Simulation summary

We ran HSE06+D3 on zinc arsenide [P4$_{2}$/nmc] and found that its average volume per atom is 19.7 Å³ per atom. As measured, Zn3As2 (P42/nmc) has a volume of 20.33 Å³/atom (diffraction).

When cesium hexafluorohafnate [P$\bar{3}$m1] is calculated with HSE06 hybrid DFT, the average volume per atom is 20.5 Å³ per atom. In the lab, it shows a volume of 19.65 Å³/atom (diffraction).

When hambergite (Be$_{2}$BO$_{4}$H) is calculated with r²SCAN0, the average volume per atom is 8.1 Å³ per atom. In experiments on it, the volume is 8.27 Å³/atom (diffraction).

When Tl$_{3}$AsS$_{4}$ fangite is calculated with PBE0, the average volume per atom is 29.7 Å³ per atom. As measured, it has a volume of 27.39 Å³/atom (diffraction).